Computed values

1. Sc₃O₄Br (space group #63): DFT (r2SCAN) static dielectric constant 17
2. La₂SnO₅ (space group #62): r2SCANh static dielectric constant 20
3. CaYO₂(O₂) (space group #8): r2SCAN, with HSE06's ε∞ static dielectric constant 9
4. MnNbCl₆ (space group #148): r2SCAN+U, with HSE06's ε∞ static dielectric constant 12
5. ordered Ga₀.₅Al₀.₅P (space group #115): B3LYP static dielectric constant 10
6. Cd5OS4 (space group Cmc21): r2SCAN+rVV10 static dielectric constant 10
7. Ca₃FeRhO₆ (space group #167): r2SCAN, with HSE06's ε∞ static dielectric constant 17
8. cubic perovskite barium zirconate: B3LYP static dielectric constant 59; vs measured: static permittivity = 43 (cubic perovskite)
9. ZnBeO₂ (space group #122): HSEsol static dielectric constant 8
10. rutile GeO2 (space group P42/mnm): r2SCANh static dielectric constant 12; vs measured: static permittivity = 14.5 (single crystal, in the basal plane, infrared reflectance)
11. β-HfB₂O₅: r2SCANh static dielectric constant 11
12. Sm₃GaS₆ (space group #36): DFT (r2SCAN) static dielectric constant 13
13. Dy₂MgTiO₆ (space group #14): PBE0 static dielectric constant 23; vs measured: static permittivity = 23 (ceramic, at 10 GHz)
14. NbV₃O₈ (space group #8): r2SCAN+U, with HSE06's ε∞ static dielectric constant 16
15. Cu₃ScSe₃ (space group #148): DFT (r2SCAN) static dielectric constant 22
16. GaSiO₃ (space group #15): r2SCANh static dielectric constant 5